DFT results

Calculations on LuBiO4 (P2_1/c, #14) with DFT (PBEsol) yield an atomic volume of 12.9 Å3/atom.
With r²SCAN+D3(BJ), we obtain for C14H8Se2 (P2_1/c, #14) an atomic volume of 11.5 Å3/atom. Experimentally, C14H8Se2 (P21/c) has a volume of 12.07 Å³/atom (298 K, diffraction).
With GFN1-xTB (tight binding), we obtain for In2Ga3Al2P7 (R3m, #160) an atomic volume of 23.0 Å3/atom.
Calculations on LiCuZnHfS4 (P222, #16) (-2% uniaxial strain along [010]) with DFT (PBEsol) yield an atomic volume of 19.8 Å3/atom.
With DFT (PBEsol), we obtain for UCoGa (P-62m, #189) (+1.6% biaxial strain in the (0001) plane) an atomic volume of 16.0 Å3/atom.
With DFT (PBEsol), we obtain for TaSbRh6 (P4/mmm) (-1.2% uniaxial strain along [110]) an atomic volume of 14.5 Å3/atom.
With MACE-MPA-0 (machine-learned potential), we obtain for MnCu14Sn (P4/mmm, #123) an atomic volume of 12.8 Å3/atom.
With SevenNet-l3i5 (machine-learned potential), we obtain for WBi2 (I4/mcm, #140) (remark: doubtful: it relaxed to a cell whose proportions differ from the given one's by over 8%) an atomic volume of 24.9 Å3/atom.
Calculations on BaSrScTiO6 (F-43m, #216) with r²SCAN+rVV10 yield an atomic volume of 13.1 Å3/atom.
Calculations on ordered SiS0.5Se1.5 (Cm, #8) with PET-MAD-S 1.6+D3(BJ) (machine-learned potential) yield an atomic volume of 27.3 Å3/atom.
Calculations on iridium(IV) sulfide (P4_2/mnm, #136) with DFT (PBEsol) yield an atomic volume of 17.2 Å3/atom. When IrS2 (Pnma) is measured, the volume is 16.54 Å³/atom (diffraction).
With rev-vdW-DF2, we obtain for PbClI (C2/m) an atomic volume of 37.1 Å3/atom.
Calculations on VNi5 (C2/m, #12) with DFT (PBEsol) yield an atomic volume of 10.6 Å3/atom.
Calculations on A15 V3Au (-2% uniaxial strain along [110]) with DFT (PBEsol) yield an atomic volume of 13.8 Å3/atom. In experiments on unstrained V3Au (Pm-3m), the volume is 15.57 Å³/atom (diffraction).
With BEEF-vdW, we obtain for NbGeO4 (Cmmm, #65) (-1% biaxial strain in the (001) plane) an atomic volume of 10.8 Å3/atom.
Calculations on Ba4SiBr4 (C2/m, #12) with PET-MAD-S 1.6 (machine-learned potential) yield an atomic volume of 43.9 Å3/atom.